Computed values

Experiment gives GaYBa2Te5 (Cmc21) a band gap of 1.08 eV (powder, diffuse reflectance). Within HSEsol, GaYBa$_{2}$Te$_{5}$ (Cmc2$_{1}$) is found to have a calculated band-gap energy of 1.03 eV.
rutile MgF2 (P42/mnm) was studied in PBE0 (remark: the highest polar mode's), where its frequency of the q = 0 transverse optical mode equals 444 cm⁻¹.